DFT results

Calculations on VMnN2Br2 [P-6m2] ((0001) in-plane biaxial strain of +0.75%) with r²SCAN yield a net magnetization of 0.97 μB per atom.

Calculations on HfSi3O8 [C2/m] with GGA-PBEsol yield a shortest O–X distance (X in the first shell) of 1.761 Å and a longest O bond length in the first coordination shell of 1.897 Å.

With LDA, we obtain for Sn2ScTaO6 [P4/mmm] a minimum optical phonon frequency ω_min at the Γ point (imaginary modes negative) of -202.4 1/cm and a mean clamped-ion dielectric constant of 7.933.

With GGA-PBEsol, we obtain for AsGa2AlN4 [Pm] (remark: doubtful: it includes the strain energy of another functional's geometry) a formation energy per atom of -0.31 eV per atom.

With r²SCAN, we obtain for θ-CuGa2 [P4/mmm] (+1.5% biaxial strain in the (001) plane) (remark: without LO-TO splitting) a maximum zone-center phonon frequency (no LO-TO splitting) of 241 1/cm.

With PET-OMat-S (machine-learned potential), we obtain for Al2InN3 [Cmc2_1] ((001) in-plane biaxial strain of -1%) a volume of 12.0 Å^3/atom.

With r2SCAN+D3(BJ)-ATM, we obtain for a two-dimensional (2D) nanosheet of ordered Zr0.5Ti0.5Te2 (remark: doubtful) a minimum optical phonon frequency ω_min at the Γ point (imaginary modes negative) of 70.07 1/cm.

Calculations on HMnO2 [I4/m] with GGA-PBEsol (remark: doubtful) yield a spin polarization near E_F of 45.58 %.

Measurements on unstrained WO3 (P21/c) find a band gap of 2.68 eV (bulk). Calculations on gamma-tungsten trioxide (under biaxial strain of +1.6% in the (001) plane, other dimensions fixed) with GGA-PBEsol yield a calculated band gap of 1.24 eV.

Calculations on Cd3HgS3Se [P3m1] with r²SCAN yield a minimum optical phonon frequency ω_min at the Γ point (imaginary modes negative) of 21.36 1/cm.

With HSE, we obtain for a sheet of ZrSSe a calculated band gap of 1.33 eV.

As measured, TiO2 (rutile, P42/mnm) has a highest zone-centre phonon of 826 cm⁻¹ (Raman-active B2g mode). With GGA-PBEsol, we obtain for titanium dioxide [P4_2/nmc] (remark: without LO-TO splitting) a maximum zone-center phonon frequency (no LO-TO splitting) of 674 1/cm.

With r²SCAN, we obtain for a two-dimensional (2D) nanosheet of ZrNbS2Te2 (under an in-plane biaxial strain of -1.2%) a calculated band gap of 0.00 eV.

Calculations on V3NiCaO10 [P-1] with PBE+U yield a volume of 13.1 Å^3/atom.

With WC, we obtain for Ti3WHfC5 [R3m] (remark: doubtful: it includes the strain energy of another functional's geometry) a formation energy per atom of -0.77 eV per atom.

Calculations on AlGaInP3 [P3m1] with GGA-PBE yield a reciprocal of the direction-averaged inverse hole effective mass of 0.285 m_e.

Calculations on ScB2N3 [P6_3/mcm] with LDA (remark: doubtful: it includes the strain energy of another functional's geometry) yield a formation energy per atom of -1.21 eV per atom.

With PBE0@PBE, we obtain for Sn2Si2SO7 [Cm] a calculated minimum direct band gap of 3.011 eV.

Calculations on NiLiNa2O3 [P4_2/mnm] with PBE+U yield a volume of 12.6 Å^3/atom.

With LDA, we obtain for ordered Ge0.9Si0.1 [R3m] (uniaxially strained by +2% along [11-20]) a volume of 22.1 Å^3/atom.

Calculations on W2Ti2CN [I-4m2] with GGA-PBEsol yield a volume of 12.3 Å^3/atom.

Calculations on ordered HgSe0.5S0.5 [P-4m2] with LDA yield a volume of 26.5 Å^3/atom.

Calculations on nickel monophosphide [Cmcm] with GGA-PBEsol yield an electronic DOS in a window of about ±0.2 eV centered on the Fermi energy of 0.424 states/eV per atom, an average Fermi velocity of 6.443 10⁵ m/s, a directionally averaged bare plasma frequency of 6.816 eV and an orientation-averaged ρλ product of 7.978 10⁻¹⁶ Ω m².

With MACE-MPA-0 (machine-learned potential), we obtain for NaLaS2 [R-3m] (at 4.5 GPa) a volume of 23.4 Å^3/atom.

Calculations on InKClBr [P4mm] ((100) in-plane biaxial strain of +2%) with HSE yield a calculated minimum direct band gap of 3.770 eV.

With PET-MAD-S 1.6 (machine-learned potential), we obtain for ordered Mg0.5Zn0.5Se [R-3m] a volume of 19.7 Å^3/atom.

With r²SCAN, we obtain for NbTaLi2O6 [R-3] a calculated band gap of 3.27 eV.

In experiments on unstrained BiZn (P63mc), the volume is 33.44 Å³/atom (diffraction). With PET-MAD-S 1.6 (machine-learned potential), we obtain for BiZn [Pbca] ((001) in-plane biaxial strain of +3%) a volume of 27.8 Å^3/atom.

Calculations on AlInCdO4 [R3m] (uniaxially strained by -1% along [0001]) with GGA-PBEsol yield a lattice parameter along the a axis of 3.330 Å, a lattice constant c of 26.66 Å, a calculated density of 6.192 g/cm3, an average nearest-neighbour interatomic distance of 1.989 Å, a shortest In–X distance (X in the first shell) of 2.171 Å and a longest In bond length in the first coordination shell of 2.207 Å.

Calculations on NbHfN2 [P4/mmm] with GGA-PBE yield a lattice parameter along the a axis of 3.165 Å, a lattice constant c of 4.485 Å, a calculated density of 11.07 g/cm3 and an average nearest-neighbour interatomic distance of 2.238 Å.

With PBEsol+D3(BJ), we obtain for Cd4HgSe5 [I-4m2] an elastic stiffness c13 of 52.05 GPa, an elastic stiffness c33 of 65.79 GPa, an elastic stiffness c44 of 19.74 GPa, a ν_H of 0.392, a longitudinal sound velocity v_l (polycrystalline) of 3.479 km/s and a S-wave velocity of the polycrystalline material of 1.469 km/s.

With revPBE, we obtain for SnSiO4 [P21/c] a calculated minimum direct band gap of 2.217 eV.